DFT results

r2SCAN run on tetragonal AgPt in P4/nmm, No. 129, 2 + 2 superlattice finished: average DOS within approximately ±0.4 eV of the Fermi level = 0.743 states/eV per atom, intraband plasma frequency ωp (isotropic average) = 6.163 eV, in-plane Drude plasma frequency = 6.864 eV, c-axis unscreened plasma energy = 4.440 eV, directionally averaged resistivity–mean free path product = 8.900 10⁻¹⁶ Ω m², resistivity–mean free path product in the basal plane = 7.237 10⁻¹⁶ Ω m²
rVV10 run on monoclinic HfZr₂S₂Se₂Te₂ in Cm, No. 8 finished: average DOS within approximately ±0.4 eV of the Fermi level = 0.228 states/eV per atom, G_Hill = 19.60 GPa, Young's modulus (Voigt–Reuss–Hill average) = 48.33 GPa, highest zone-center phonon frequency of the computed cell = 301.9 cm-1, formation energy referenced to the C2/m phases of Hf₃S₂Se₂Te₂ and Zr₃S₂Se₂Te₂ = -3.371 meV/atom, VRH Poisson's ratio = 0.233
AM05 run on Ba3CaFeRuO9 in P3m1 finished: average DOS within approximately ±0.4 eV of the Fermi level = 0.396 states/eV per atom, spin polarization near the Fermi level = 12.19 %, highest spin moment of any atom = 2.105 μ_B
PBEsol run on monoclinic Zr₂InC in Cm, No. 8 finished: average DOS within approximately ±0.4 eV of the Fermi level = 0.418 states/eV per atom, highest zone-center phonon frequency of the computed cell = 595.3 cm-1
rVV10 run on monoclinic Ni₂InF₈ in C2/m, No. 12 (remark: not the ground state) finished: average DOS within approximately ±0.4 eV of the Fermi level = 0.344 states/eV per atom, spin polarization near the Fermi level = 34.92 %, highest spin moment of any atom = 1.266 μ_B
optB88-vdW run on Ti3NbW2Al2 in I4mm finished: average DOS within approximately ±0.4 eV of the Fermi level = 0.632 states/eV per atom
optB88-vdW run on magnesiocoulsonite (MgV₂O₄) (remark: not the ground state) finished: average DOS within approximately ±0.4 eV of the Fermi level = 0.635 states/eV per atom, spin polarization near the Fermi level = 77.63 %, highest spin moment of any atom = 1.753 μ_B [experiment: ordered moment 0.47 μB (for V, the component along c, at a low temperature, by neutron diffraction, on a single crystal)]
LDA run on monoclinic Y₆AlGaSe₄ in C2/m, No. 12, +0.5% biaxial strain in the (001) plane finished: average DOS within approximately ±0.4 eV of the Fermi level = 0.301 states/eV per atom
TM run on orthorhombic HfMnFeP₂ in F222, No. 22 finished: average DOS within approximately ±0.4 eV of the Fermi level = 0.575 states/eV per atom
HSE12s run on trigonal Cu₂GeS₃ in P31m, No. 157 finished: average DOS within approximately ±0.4 eV of the Fermi level = 0.130 states/eV per atom
r2SCAN+SOC run on orthorhombic SrAgIn in Imm2, No. 44 finished: average DOS within approximately ±0.4 eV of the Fermi level = 0.511 states/eV per atom
rev-vdW-DF2 run on cubic Ge₃As₄ in Fd3̄m, No. 227 finished: average DOS within approximately ±0.4 eV of the Fermi level = 0.602 states/eV per atom
PBEsol run on Au4Mg3In5 in P-43m finished: average DOS within approximately ±0.4 eV of the Fermi level = 0.365 states/eV per atom, G_Hill = 25.76 GPa, Young's modulus (Voigt–Reuss–Hill average) = 69.29 GPa, stiffness matrix element C11 = 105.0 GPa, stiffness matrix element C12 = 58.99 GPa, stiffness matrix element C44 = 27.79 GPa
r2SCAN+SOC run on monoclinic La₆As₂SbBi₃ in C2/m, No. 12, at 1.5 GPa finished: average DOS within approximately ±0.4 eV of the Fermi level = 0.183 states/eV per atom
HSE06 run on Y6InBiC2 in Fm-3m finished: average DOS within approximately ±0.4 eV of the Fermi level = 0.390 states/eV per atom, G_Hill = 65.53 GPa, Young's modulus (Voigt–Reuss–Hill average) = 155.6 GPa, stiffness matrix element C11 = 180.6 GPa, stiffness matrix element C12 = 34.06 GPa, stiffness matrix element C44 = 60.82 GPa
PBEsol run on orthorhombic EuNiZnAl₂ in Fmm2, No. 42 finished: average DOS within approximately ±0.4 eV of the Fermi level = 1.727 states/eV per atom, spin polarization near the Fermi level = 65.51 %, highest spin moment of any atom = 6.659 μ_B
PBEsol run on monoclinic Ni₅PtCu₄Ga₂ in C2/m, No. 12 finished: average DOS within approximately ±0.4 eV of the Fermi level = 0.708 states/eV per atom, G_Hill = 66.19 GPa, Young's modulus (Voigt–Reuss–Hill average) = 178.6 GPa, highest zone-center phonon frequency of the computed cell = 281.1 cm-1, formation energy referenced to the Cmmm phases of Ni₃Cu₂Ga and Pt₃Cu₂Ga = 20.74 meV/atom, VRH Poisson's ratio = 0.349
LDA run on orthorhombic LaNi₄Ge in Cmmm, No. 65 finished: average DOS within approximately ±0.4 eV of the Fermi level = 0.671 states/eV per atom
PBEsol run on trigonal TiPt₃S₆Te₂ in P3m1, No. 156 finished: average DOS within approximately ±0.4 eV of the Fermi level = 0.687 states/eV per atom, highest spin moment of any atom = 0.000 μ_B
LDA run on CuAgS in C2/m finished: average DOS within approximately ±0.4 eV of the Fermi level = 0.192 states/eV per atom
r2SCAN run on orthorhombic YAuAgAl in Imm2, No. 44 finished: average DOS within approximately ±0.4 eV of the Fermi level = 0.364 states/eV per atom
PBEsol run on Nb3VAu4 in I4/mmm finished: average DOS within approximately ±0.4 eV of the Fermi level = 0.927 states/eV per atom, spin polarization near the Fermi level = 3.78 %, G_Hill = 66.31 GPa, Young's modulus (Voigt–Reuss–Hill average) = 178.4 GPa, highest zone-center phonon frequency of the computed cell = 219.0 cm-1, highest spin moment of any atom = 0.912 μ_B
optB86b-vdW run on orthorhombic Ca₄Ir₂Pt₂C₃N in Fmmm, No. 69, on the lattice of Sr4Ir2Pt2C3N finished: average DOS within approximately ±0.4 eV of the Fermi level = 0.374 states/eV per atom
TM run on SrCaPt3Zn in R3m (remark: doubtful: the cell isn't fully relaxed) finished: average DOS within approximately ±0.4 eV of the Fermi level = 0.357 states/eV per atom, formation energy referenced to the R3̄m phases of Ca₂Pt₃Zn and Sr₂Pt₃Zn = 7.609 meV/atom